First-principles data

Sr2CrNbO6 [C2/m], S substituting for O (5-fold site), 1 in 18 | DD-RSH-CAM (remark: not the ground state) | calculated largest energy gap near the Fermi level: 4.071 eV | calculated gap between the highest occupied and lowest unoccupied levels: 4.071 eV | total spin magnetic moment of the cell: 9 μB | highest spin moment of any atom: 2.646 μB; vs observed: undoped Sr2CrNbO6 (Fm-3m): band gap 2.36 eV (diffuse reflectance)
chalcopyrite copper indium disulfide, Cl_S, substitution level 1/16 | HSE | calculated largest energy gap near the Fermi level: 0.982 eV | calculated gap between the highest occupied and lowest unoccupied levels: 0.000 eV; vs observed: undoped CuInS2 (chalcopyrite, I-42d): band gap 1.5 eV
TiInAg3Se4 [No. 215] | r²SCAN | calculated largest energy gap near the Fermi level: 1.478 eV | calculated gap between the highest occupied and lowest unoccupied levels: 1.478 eV
Cu3AsS4 [No. 31], Te_S (site 2 of 3), substitution level 1/16 | HSE | calculated largest energy gap near the Fermi level: 0.997 eV; vs observed: undoped Cu3AsS4 (Pmn21): band gap 1.24 eV